DFT results

Task: estimate the PBE+D3(BJ) result for As2P5Cl3 in Cm.
Answer: electronic DOS in a window of about ±0.2 eV centered on the Fermi energy 0.230 states/eV per atom

Task: estimate the PBEsol result for NaBiF2Br2 in P4mm (+2% biaxial strain in (001), no Poisson relaxation).
Answer: calculated minimum direct band gap 1.546 eV

Task: estimate the PBEsol result for Sr2TiSnO6 in P4/mmm.
Answer: volume 12.6 A^3/atom

Q: What does LDA give for SiC in Imm2?
A: The volume is 10.4 A^3/atom.
Experimentally, SiC (27-layer polytype, R3m) has a volume of 10.34 Å³/atom (diffraction).

Q: What does r2SCAN give for GaAlO3 in Cm (remark: doubtful: it includes the strain energy of another functional's geometry)?
A: The formation energy per atom is -2.72 eV per atom.

Task: estimate the MACE-MPA-0 (machine-learned potential) result for ordered Hf0.5Zr0.5 in P-6m2 (at p = 1.5 GPa).
Answer: lowest zone-center optical phonon frequency (negative if imaginary) 64.32 1/cm

Task: estimate the PBEsol result for MgBe2N2 in P-3m1 (remark: without LO-TO splitting).
Answer: top zone-centre optical mode 795 1/cm

Q: What does PET-OMAD-S+D3(BJ) (machine-learned potential) give for MoSTe in R3m ((0001)-plane biaxial strain: -3%)?
A: The E_strain is 28.46 meV/atom and the average of the two in-plane principal stresses (tension taken as positive) is -7.875 GPa.